Simulation summary

Calculations on Ta2MoPt (space group P4/mmm) with WC yield a calculated band-gap energy of 0.0 eV.
With GGA-PBEsol, we obtain for Ca3Re2O7 (space group I4/mmm) a DOS within ~0.4 eV of E_F of 0.381 states/eV per atom.
With r²SCAN, we obtain for BiO2 (space group C2/c) (-3% biaxial strain in the (100) plane) (remark: doubtful) a m_h* (harmonic average over directions) of 1.328 mₑ.
With r²SCAN, we obtain for Ge7Si (space group P-4m2) (+2% uniaxial strain along [100], other dimensions held) a calculated min. direct gap of 0.490 eV.
With rVV10, we obtain for C4H5F2NO2 (space group P21/c) (remark: doubtful) a m_h* (harmonic average over directions) of 8.150 mₑ.
With SevenNet-l3i5 (machine-learned potential), we obtain for Ba2CdO3 (space group I4/mmm) a cell volume per atom of 20 Å³ per atom.
With SevenNet-l3i5 (machine-learned potential), we obtain for Au2SnSb (space group P4/mmm) a cell volume per atom of 24 Å³ per atom.
With SevenNet-l3i5 (machine-learned potential), we obtain for Pb6S5Se (space group C2/m) (-1.6% axial strain in the [100] direction) a cell volume per atom of 27 Å³ per atom.
With GGA-PBEsol, we obtain for HfZrGe2O8 (space group Cm) a formation energy per atom of -2.6 eV atom⁻¹.
Calculations on Cs2LiRhF6 (space group Fm-3m) with HSE06 yield a volumetric mass density of 5.093 g/cm^3, an average distance from each atom to its closest neighbor of 2.242 Å, a lattice parameter a of 8.611 Å and a mean bond length between the Cs site and its 12 nearest neighbours of 3.048 Å.
Calculations on MgPbZn4Te6 (space group P3m1) with LDA yield a cell volume per atom of 31 Å³ per atom.
With PET-OMat-S (machine-learned potential), we obtain for TiZr3Ni4 (space group Pmmm) a Hill shear modulus of 14.14 GPa, an isotropic Young's modulus in the Voigt–Reuss–Hill (VRH) scheme of 40.97 GPa, an isotropic Poisson ratio (VRH) of 0.448, a speed of sound (longitudinal, polycrystalline) of 4.545 km/s, an aggregate shear-wave velocity V_S of 1.391 km/s and a Debye temperature derived from elastic moduli of 188.1 K.
With r²SCAN, we obtain for NaHf2Cl6 (space group P-31m) a volumetric mass density of 4.522 g/cm^3, an average distance from each atom to its closest neighbor of 2.566 Å, a lattice parameter a of 6.018 Å, a length of lattice vector c of 6.938 Å and a mean bond length between the Hf site and its 6 nearest neighbours of 2.541 Å.
Calculations on Na2UO4 (space group I4/mmm) with HSE06+BSE (remark: doubtful) yield a binding energy E_b of the lowest-energy direct exciton of 1.937 eV and an E_opt (first bright exciton) of 3.321 eV.
Calculations on PuZn2 (space group Fd-3m) with HSE06 yield a total magnetic moment per atom of 1.9 μ_B/atom.
Calculations on Zn5SeTe4 (space group I-4) with rSCAN yield a formation energy per atom of -0.6 eV atom⁻¹.
Calculations on Ba3AlO4F (space group I4/mcm) with SevenNet-l3i5 (machine-learned potential) yield a cell volume per atom of 17 Å³ per atom.
With r²SCAN, we obtain for HfZrTaS6 (space group Cm) a DOS within ~0.2 eV of E_F of 0.316 states/eV per atom.
Calculations on NbIr3 (space group P63/mmc) with r²SCAN yield a formation energy per atom of -0.7 eV atom⁻¹.
With GGA-PBEsol, we obtain for β-MoGe2 (space group I4/mmm) (-2.4% isotropic strain within the (100) plane) a calculated band-gap energy of 0.0 eV. Experimentally, unstrained MoGe2 (phase not stated) has a band gap of 0 eV (metallic, no gap).
Calculations on Ru2SiGe (space group P-3m1) with r²SCAN yield a cell volume per atom of 13 Å³ per atom.
Calculations on In2AgSb (space group P4/mmm) with PET-OMat-S (machine-learned potential) (remark: doubtful: it relaxed to a cell whose proportions differ from the given one's by over 8%) yield a cell volume per atom of 25 Å³ per atom.
Calculations on LaKF4 (space group P4/mmm) (with the lattice vectors of LaAgF4) with TASK (remark: doubtful) yield a m_h* (harmonic average over directions) of 2.729 mₑ.
Calculations on Y3Au4As4 (space group Immm) with GGA-PBEsol yield a DOS within ~0.4 eV of E_F of 0.419 states/eV per atom.
With PET-OMat-S (machine-learned potential), we obtain for Sr2AgBi (space group P4/mmm) (P4/mmm order with 33% unlike pairs) a cell volume per atom of 33 Å³ per atom.
With RPA@r2SCAN, we obtain for PtPd2Al (space group Fmmm) a formation energy per atom of -0.7 eV atom⁻¹.
With PET-OMat-S+D3(BJ) (machine-learned potential), we obtain for InGa6As7 (space group R3m) a cell volume per atom of 24 Å³ per atom.
Calculations on CaO (-1.2% axial strain in the [110] direction) with TM yield a cell volume per atom of 14 Å³ per atom. In the lab, unstrained CaO (Fm-3m) shows a volume of 13.92 Å³/atom (300 K, diffraction).
With GGA-PBEsol, we obtain for CuIr7 (space group Fm-3m) a DOS within ~0.4 eV of E_F of 1.227 states/eV per atom, a Hill shear modulus of 184.1 GPa, an isotropic Young's modulus in the Voigt–Reuss–Hill (VRH) scheme of 471.0 GPa, a second-order elastic constant C11 of 531.7 GPa, a second-order elastic constant C12 of 267.4 GPa and a second-order elastic constant C44 of 227.9 GPa.
With PET-OMAD-S (machine-learned potential), we obtain for chalcopyrite AgInSe2 (space group I-42d) (+0.5% biaxial strain in the (110) plane) a cell volume per atom of 27 Å³ per atom. Experimentally, unstrained AgInSe2 (I-42d) has a volume of 27.27 Å³/atom (diffraction).
With rVV10, we obtain for WZr2Se3Te3 (space group Cm) (at 4 GPa) a bulk modulus B of 60 GPa.
With GGA-PBEsol, we obtain for WNi3 (space group P6_3/mmc) (+1.2% isotropic strain within the (11-20) plane) a DOS within ~0.2 eV of E_F of 0.940 states/eV per atom, an E_strain of 4.348 meV/atom and an average in-plane stress (σ_xx + σ_yy)/2 (tensile > 0) of 5.319 GPa.